Calculated properties

crystal	symmetry	case	method	calculated bandgap [eV]	experimental value
Co2PdPt5	I4/mmm	-	AM05	0.00	-
SrPtSn2Si	I4mm	-	LDA+U	0.00	-
ScInGa2N4	C2/m	on the lattice of ScInAl2N4	HISS	3.68	-
Al2TaNbSe8	Immm	-	PBEsol+DMFT	0.00	-
Na2Rb2SSe	P4mm	-	GW (G₀W₀@r²SCAN)	2.95	-
SrY3Zn2	P4/mmm	lattice parameters set to SrCa3Zn2 values	HSE06	0.00	-
In3Ga4P7	R3m	-	vdW-DF-C09	0.77	-
HfSn2GeO8	P2/m	-	WC	1.44	-
MnFeSi4	P4/mmm	-	optB86b-vdW+SOC	0.00	-
ZrGeO4	I41/a	at 5 GPa	HSE06@PBE	6.09	-
CaCu2SiSe2Te2	C2	-	HSE06	1.77	-
Ge2Sn4SiC	Amm2	under uniaxial strain of +1.6% in the [100] direction	WC	0.00	-
Sr2Au2SSeF2	P4mm	-	PBEsol0+SOC	1.85	-
Sr2CuO3	Immm	-	rev-vdW-DF2	0.00	optical gap 1.5 eV (roughly, the absorption edge, at an unstated temperature)
ScCo	Pm-3m	-	r²SCAN-L	0.00	band gap 0 eV (CsCl type, a metal, no gap)
Cu3ZnO4	P-43m	-	HSE06	0.00	-
Ca2ZnO2Br2	C2/m	-	DD-RSH-CAM	6.32	-
GaAl2N3	P63mc	-	r2SCAN	3.75	GaAl2N3 (alloy, P63mc): band gap 4.87 eV (film, optical transmittance and reflectance)
SrRuNiSi2	I-4m2	-	AM05	0.00	-
HfZrGe2O8	I-4	-	GW (G₀W₀@PBE)	5.98	-
K2Cd2OSe2	C2/m	+3% biaxial strain in the (010) plane, other dimensions held	evGW@r²SCAN	2.75	-
Li2LuYSe4	P2/m	-	DD-PBE0	2.61	-
Zn4SSe2Te	I-42m	-	HSE06	2.34	-
B4P2BiSb	P-4m2	-	HSE06	0.80	-
In4Al3N6As	R3m	-	HSE12	0.00	-
CuAlGaS3Br	Cm	+4.5% shear, axes [001] and [010]	PBEsol	1.14	-
Mg2Y3Ag	P4/mmm	lattice parameters set to Mg2Sc3Ag values	HSE06	0.00	-
Cs3KMoWO8	P3m1	-	DD-RSH-CAM	8.93	-
Pt3SeS3Te2	P3m1	-	HSE06+D3(BJ)	0.00	-
BaSrCdP2	Cmc21	lattice parameters set to BaSrZnP2 values	PBE0	2.29	-
TiFeNiAl	F-43m	(001)-plane biaxial strain: +4.5%, cell clamped out of plane	LDA	0.00	-
cubic CdSe	F-43m	under uniaxial strain of +3% in the [111] direction	HSE06	1.40	unstrained CdSe (sphalerite, F-43m): band gap 1.7 eV (300 K, direct)